DFT results

Formula & Space group & Case & Method & Remark & Result & experiment \\
\hline
boron nitride (BN) & #187 & isolated sheet, N = 2 layers & r²SCAN+rVV10 & doubtful & E_vac − E_VBM 6.09 eV & - \\
MoWS₃Te & #156 & neutral antisite Te on the Mo sublattice, 24-atom cell, chemical potentials of the pure elements & DFT-LDA & doubtful: it includes the strain energy of another functional's geometry & defect formation energy 4.81 eV & - \\
CuAu-ordered Ga₂SbAs & #115 & - & PBE0 & doubtful: it includes the strain energy of another functional's geometry & GaSb–GaAs mixing energy (F4̄3m endmembers as reference) 33.55 meV per atom & - \\
Hg₂PI & #160 & - & DFT-LDA & doubtful: it includes the strain energy of another functional's geometry & formation energy from the elements -0.14 eV per atom & - \\
MnP-type nickel monosilicide(001) surface & - & 5.6 Å thin film & r2SCAN meta-GGA & doubtful: it includes the strain energy of another functional's geometry & specific surface energy 1.92 J m⁻² & - \\
Ga₃In₂PAs₄ & #160 & - & r2SCAN meta-GGA & - & hole effective mass mh* harmonically averaged over directions 0.104 m_e & - \\
Sb2AsS2 & C2/m & - & optB88-vdW & doubtful: the average over energy may be far from the value at the Fermi level itself, and can even change the other way & DOS near EF (about ±0.4 eV) 0.029 states/eV per atom & - \\
Al₂Ru(101̄0) surface & #164 & 19.8 Å thin film & PET-OMat-S (machine-learned potential) & - & specific surface energy 1.52 J m⁻² & - \\
wurtzite aluminum nitride(101̄0) surface & - & 13.5 Å thin film & DFT (PBE) & - & average distance from each atom to its closest neighbor 1.864 Å; slab thickness between the outermost nuclei 11.69 Å; shortest interatomic contact 1.779 Å & - \\
PtNi3 & R-3m & - & DFT (PBEsol) & - & DOS near EF (about ±0.4 eV) 1.470 states/eV per atom; spin polarization near the Fermi level -63.13 %; maximum local spin moment 0.764 Bohr magnetons & - \\
chalcopyrite ZnSnAs2 & I-42d & (110) surface, 4.1 Å film & HSE06 hybrid DFT & - & computed Eg (direct) 1.890 eV & bulk ZnSnAs2 (I-42d): band gap 0.7 eV \\
VFeCoSi & F-43m & - & MS2 & - & DOS near EF (about ±0.4 eV) 0.336 states/eV per atom; spin polarization near the Fermi level 90.29 %; maximum local spin moment 1.102 Bohr magnetons & - \\
GeSnO2 & Cm & - & DFT (PBEsol) & - & K0 49 GPa & - \\
SnMg₄SiO₈ & #216 & neutral antisite Si on the Mg sublattice, cell size N_atoms = 28 & DFT (PBE) & doubtful: the moment doesn't fit the electron count, so bands are partly filled on this k-mesh & M_tot per cell 0.624 Bohr magnetons; maximum local spin moment 0.194 Bohr magnetons & - \\
ZnCa₂N₂ & #139 & - & DFT-LDA & - & computed energy band gap 0.65 eV & optical gap 1.6 eV (roughly, an indirect gap, at 300 K, by diffuse reflectance, on a polycrystal) \\
SnO2 & - & (001) film, about 8 Å thick, with V for the outermost Sn & HSE06 hybrid DFT & - & E_vac − E_VBM 7.45 eV & - \\